First-principles data

| crystal | space group | case | functional | remark | result | measured |
|---|---|---|---|---|---|---|
| LiAg3TiSe2S2 | Cmm2 | - | PBEsol+U | doubtful: the cell and its end members may not have kept one structure | mixing energy relative to LiAg3TiSe4 and LiAg3TiS4 in the P-43m structure -1.44 meV per atom | - |
| ScIr2Ga2 | I4/mmm | - | MACE-MPA-0 (machine-learned potential) | - | enthalpy of formation -0.56 eV per atom | - |
| Ba2SrCa7Mg2 | I4mm | - | PET-OMat-S (machine-learned potential) | - | atomic volume 42.9 Å³/atom | - |
| Nb2NiSi2 | Immm | - | PBEsol+DMFT | - | long-time d-shell moment in the paramagnet (maximum over sites) 0.060 μB; largest equal-time local magnetic moment of any d shell 1.723 μB; m*/m_band 1.114 | - |
| WCl6 | R-3 | - | PET-OMAD-S+D3(BJ) (machine-learned potential) | without LO-TO splitting | highest Γ-point phonon frequency 404 cm⁻¹ | highest zone-centre phonon 409 cm⁻¹ (powder, 295 K, FT-Raman) |
| PdPt3Al8 | Pm-3m | - | PET-OMAD-S (machine-learned potential) | - | enthalpy of formation -0.79 eV per atom | - |
| antiperovskite Sc3CSn | - | - | r²SCAN | - | lattice parameter a 4.530 Å; D_calc 4.743 g/cm^3; mean nearest-neighbor separation 2.453 Å; avg. distance from C to its 6 NNs 2.265 Å | a = 4.516 Å (cubic antiperovskite) |
| Cu2IrAg | P4/mmm | - | MS-B86bl | - | calculated band gap 0.00 eV | - |
| SrGeSSe | P4/mmm | - | PBEsol | - | min. optical phonon freq. at Γ (imag. as negative) -181.7 cm⁻¹ | - |
| In3NSb2 | P3m1 | - | PBEsol | - | enthalpy of formation 0.27 eV per atom | - |
| BiSbO3 | Pna2_1 | +1.5% [100] uniaxial strain | r²SCAN | - | maximum distance from Sb to its first-shell neighbors 2.019 Å; mean transverse strain ε_trans -0.406 % | - |
| AgBi3S6 | P-1 | -0.8% [010] uniaxial strain | MN12-SX | - | calculated band gap 0.00 eV | - |